Simulation summary

formula; symmetry; functional; computed electronic band gap [eV]; experiment
Bi5O7I; #12; HSE06; 3.79; Bi5O7I (orthorhombic, Ibca): band gap = 2.59 eV (powder, UV-Vis diffuse reflectance)